HSE06 gives Ag2GeSiS4 (Pmn21) a calculated direct band gap of 2.86 eV and a calculated electronic band gap E_g with SOC included of 2.50 eV.
HSE06 gives cubic Cs2AgAmBr6 (Fm-3m) a calculated direct band gap of 2.01 eV.
HSE06 gives trigonal RbCu3Se2 (P-3m1) a calculated direct band gap of 2.56 eV and a calculated electronic band gap E_g with SOC included of 2.24 eV.
HSE06 gives orthorhombic Rb2Li3AlO4 (Ibam) a calculated direct band gap of 5.89 eV and a calculated electronic band gap E_g with SOC included of 5.73 eV.
HSE06 gives NaGe3P3 (Pmc21) a calculated direct band gap of 2.07 eV and a calculated electronic band gap E_g with SOC included of 1.80 eV. Experiment gives it a band gap of 2.06 eV (powder, diffuse reflectance).
HSE06 gives monoclinic K3Al2As3 (P21/m) a calculated direct band gap of 2.09 eV and a calculated electronic band gap E_g with SOC included of 2.09 eV.
r2SCAN+rVV10 predicts that CsDySnBr6 (P312) (remark: 4f levels left out) has a calculated direct band gap of 3.66 eV, a calculated electronic band gap E_g with SOC included of 3.44 eV and a calculated spin-orbit-corrected direct band-gap energy of 3.44 eV.
HSE06 gives tetragonal NaZnPO4 (I-4) a calculated direct band gap of 6.56 eV and a calculated electronic band gap E_g with SOC included of 6.00 eV.
r2SCAN+rVV10 gives monoclinic Tl4S3 (P21/c) a calculated direct band gap of 1.02 eV and a calculated electronic band gap E_g with SOC included of 0.95 eV.
HSE06 predicts that trigonal KGaPH (P3m1) has a calculated direct band gap of 2.77 eV and a calculated electronic band gap E_g with SOC included of 2.74 eV.
HSE06 predicts that Sr2CeRhO6 (P21/c) has a calculated direct band gap of 1.58 eV.
r2SCAN predicts that rhombohedral Tl6PoO6 (R-3) has a calculated direct band gap of 1.61 eV and a calculated electronic band gap E_g with SOC included of 1.51 eV.
r2SCAN+U+rVV10 gives tetragonal K3V2Cl7 (I4/mmm) a calculated direct band gap of 2.90 eV.
HSE06 gives calcite LuBO3 a calculated direct band gap of 7.34 eV and a calculated electronic band gap E_g with SOC included of 6.93 eV.
HSE06 predicts that orthorhombic BaLu2Te4 (Pnma) has a calculated direct band gap of 1.33 eV, a calculated electronic band gap E_g with SOC included of 1.07 eV and a calculated spin-orbit-corrected direct band-gap energy of 1.07 eV.
HSE06 predicts that monoclinic SrMnSn2Br8 (P2/m) has a calculated direct band gap of 3.21 eV and a calculated electronic band gap E_g with SOC included of 3.11 eV.
HSE06 predicts that rhombohedral ScAl(BO3)2 (R-3) has a calculated direct band gap of 6.75 eV and a calculated electronic band gap E_g with SOC included of 6.44 eV.
HSE06 gives monoclinic Mg2TaPt3Sb3 (Cc) a calculated direct band gap of 0.44 eV, a calculated electronic band gap E_g with SOC included of 0.34 eV and a calculated spin-orbit-corrected direct band-gap energy of 0.34 eV.
r2SCAN+rVV10 gives tetragonal FrLiSe (P4/nmm) a calculated direct band gap of 2.60 eV, a calculated electronic band gap E_g with SOC included of 2.40 eV and a calculated spin-orbit-corrected direct band-gap energy of 2.45 eV.
HSE06 predicts that monoclinic CsKMoSe4 (P21/m) has a calculated direct band gap of 1.82 eV and a calculated electronic band gap E_g with SOC included of 1.76 eV.
HSE06 gives Tl2SnAs2Se6 (P-3) a calculated direct band gap of 1.39 eV, a calculated electronic band gap E_g with SOC included of 1.11 eV and a calculated spin-orbit-corrected direct band-gap energy of 1.36 eV. Experiment gives it a band gap of 1.08 eV (powder, diffuse reflectance).
HSE06 gives trigonal Ca2SnBr6 (P-31m) a calculated direct band gap of 3.88 eV, a calculated electronic band gap E_g with SOC included of 3.79 eV and a calculated spin-orbit-corrected direct band-gap energy of 3.79 eV.
HSE06 gives C18H14MnN8O4 (P-1) a calculated direct band gap of 3.88 eV.
HSE06 gives tetragonal Ba5Y8Co4O21 (I4/m) a calculated direct band gap of 3.56 eV.